DFT results

When MoVC (Cmmm) is calculated with HSE06 (remark: doubtful: it includes the strain energy of another functional's geometry), the ΔH_f is -0.29 eV atom⁻¹.

We ran LDA on hexagonal-diamond Ge (+1% [11̄00] uniaxial strain) and found that its lowest Γ-point phonon frequency excluding acoustic modes (imaginary reported as negative) is 48.73 cm-1.

When TaPt2Ni (I-4m2) is calculated with PBEsol, the bulk resistivity at room temperature is 12.0 μΩ·cm.

We ran HSE06 on V₂MoZn (Immm) and found that its V/N is 13.8 Å³/atom.

We ran PBEsol on ordered Al₀.₈Ga₀.₂N (Immm) ((001) plane strained biaxially by -3.6%, remaining dimensions unchanged) (remark: without LO-TO splitting) and found that its maximum zone-center phonon frequency (no LO-TO splitting) is 820 cm-1.

We ran PET-MAD-S 1.6+D3(BJ) (machine-learned potential) on Ga₅PAs₃Sb (Imm2) and found that its bulk modulus B_0 is 65 GPa.

When ordered Ta₀.₈Nb₀.₂ (P1̄) is calculated with PBEsol, the density of electronic states g(E) within roughly 0.4 eV on either side of the Fermi level is 1.347 states/eV per atom.

We ran r²SCAN on CaPbF₆ (R3̄) and found that its ΔH_f is -2.82 eV atom⁻¹.

When BaPb₂Te₃ (P3̄m1) is calculated with r²SCAN, the ΔH_f is -1.02 eV atom⁻¹.

We ran PBEsol+D3(BJ) on LuCdPO (R3̄m) and found that its calculated energy band gap is 0.37 eV.

We ran optB88-vdW on MnCoRuSn (Pmmm) and found that its density of electronic states g(E) within roughly 0.2 eV on either side of the Fermi level is 0.582 states/eV per atom, its Fermi-surface average of v_F is 2.089 10⁵ m/s, its spin polarisation in the vicinity of the Fermi level is 76.43 % and its max. atomic spin moment m_s is 3.227 Bohr magnetons.

We ran SCAN on Rb2Li2GeO4 (C2/m) (remark: doubtful: it includes the strain energy of another functional's geometry) and found that its ΔH_f is -1.81 eV atom⁻¹.

When Ca₃CdO₄ (Cmmm) is calculated with PBEsol, the V/N is 13.3 Å³/atom.

When ordered Cd₀.₂₅Zn₀.₇₅O (P4̄m2) (at the lattice parameters of MgZn₃O₄) is calculated with HSE06, the calculated energy band gap is 1.76 eV. In the lab, Cd0.25Zn0.75O (alloy, P63mc) shows a band gap of 2.46 eV (film, near-band-edge luminescence).

We ran AM05 on TiCoAl (I4mm) and found that its in-plane ρλ product is 11.95 10⁻¹⁶ Ω m² and its product of resistivity and electron mean free path along the c direction is 12.71 10⁻¹⁶ Ω m².

When CoPt₈ (I4/mmm) (+1.5% (001) biaxial strain) is calculated with HSE03, the V/N is 15.1 Å³/atom.

When Ga₃AlNAs₃ (Pmm2) is calculated with PET-OMat-S (machine-learned potential), the V/N is 20.2 Å³/atom.

When MgGa₂Se₄ (P4̄2m) is calculated with SOGGA (remark: doubtful), the static relative permittivity is 10.1.

We ran r²SCAN on Ti₃Rh₂Pt (P4/mmm) and found that its product of resistivity and electron mean free path along the c direction is 7.042 10⁻¹⁶ Ω m².

We ran r2SCAN+rVV10 on VMoSe₄ (P6̄m2) and found that its V/N is 20.6 Å³/atom.

We ran MACE-MPA-0 (machine-learned potential) on MgSc₄Zr (P4/mmm) and found that its Hill shear modulus is 29.05 GPa, its VRH Young's modulus is 72.41 GPa, its elastic stiffness coefficient c11 is 106.1 GPa, its elastic stiffness coefficient c12 is 2.20 GPa, its elastic stiffness coefficient c13 is 39.00 GPa and its elastic stiffness coefficient c33 is 57.45 GPa.

We ran PET-OMat-S (machine-learned potential) on PdRh₂Ga₃ (P4/mmm) and found that its ΔH_f is -0.62 eV atom⁻¹.

We ran HSE06 on AgMg₂GaSe₄ (I4̄2m) and found that its calculated direct band gap is 2.488 eV.

When Mo3Rh2Pt (P4/mmm) is calculated with PBEsol, the lowest Γ-point phonon frequency excluding acoustic modes (imaginary reported as negative) is 89.46 cm-1, the basal-plane ρ_e-ph at 300 K is 10.05 μΩ·cm, the phonon-limited resistivity along the c axis at 300 K is 14.57 μΩ·cm, the λ_ep is 0.388 and the electronic mean free path at T = 300 K is 10.59 nm.

We ran PET-OMat-S (machine-learned potential) on Ti₂VSn (P4/mmm) and found that its ΔH_f is -0.22 eV atom⁻¹.

We ran LAK on SrPbSe₂ (P4/mmm) and found that its calculated direct band gap is 1.572 eV.

When NbIrSi (F4̄3m) is calculated with optB88-vdW (remark: without LO-TO splitting), the maximum zone-center phonon frequency (no LO-TO splitting) is 273 cm-1.

When Co₄AlIn₂Ge (Pmmm) ((001) plane strained biaxially by +4.5%, remaining dimensions unchanged) is calculated with PBEsol, the density of electronic states g(E) within roughly 0.2 eV on either side of the Fermi level is 0.544 states/eV per atom, the spin polarisation in the vicinity of the Fermi level is 20.15 %, the max. atomic spin moment m_s is 0.732 Bohr magnetons, the energy relative to the unstrained structure is 55.83 meV/atom and the mean in-plane stress (negative in compression) is 13.32 GPa.

When K₂MnF₂Cl₄ (I4/mmm) is calculated with PBEsol, the ΔH_f is -1.87 eV atom⁻¹.

We ran r2SCAN+SOC on SrPd2In (R-3m) and found that its density of electronic states g(E) within roughly 0.2 eV on either side of the Fermi level is 0.472 states/eV per atom and its Fermi-surface average of v_F is 7.000 10⁵ m/s.

When W₄Si₃C (Fmm2) is calculated with RPA@r2SCAN, the ΔH_f is 0.21 eV atom⁻¹.

We ran rVV10 on Mg2PbSiP4 (I-4) (remark: without LO-TO splitting) and found that its maximum zone-center phonon frequency (no LO-TO splitting) is 435 cm-1.